Calculated properties

LaCu2Pt3 in Cmmm was studied in DFT-PBEsol, where its volume per atom equals 17.0 Å³/atom.
rhombohedral Al4C3 ((11-20) in-plane biaxial strain of -1.5%) was studied in SCAN+rVV10, where its volume per atom equals 11.1 Å³/atom. In experiments on unstrained Al4C3 (R-3m), the volume is 11.42 Å³/atom (diffraction).
Within r2SCAN+D3(BJ), BeGaAlSe4 in I-4 (-1.6% biaxial strain in the (001) plane) is found to have a volume per atom of 21.7 Å³/atom.
Within DFT-PBEsol, CoB in P63/mmc is found to have a volume per atom of 7.9 Å³/atom. Measurements on CoB (Pnma) find a volume of 7.86 Å³/atom (diffraction).
ordered In0.8Al0.2As in R3m was studied in DFT-PBEsol, where its volume per atom equals 27.1 Å³/atom.
Within DFT-PBEsol, NaHf2N3 in P-3m1 ((0001) in-plane biaxial strain of +0.5%) is found to have a volume per atom of 12.6 Å³/atom.
Within PET-OMAD-S (machine-learned potential), CdHfO3 in R-3 ((10-10) in-plane biaxial strain of +0.8%) is found to have a volume per atom of 13.1 Å³/atom.
Within hybrid DFT (HSE06), BaPtZnGe2 in I-4m2 is found to have a volume per atom of 21.3 Å³/atom.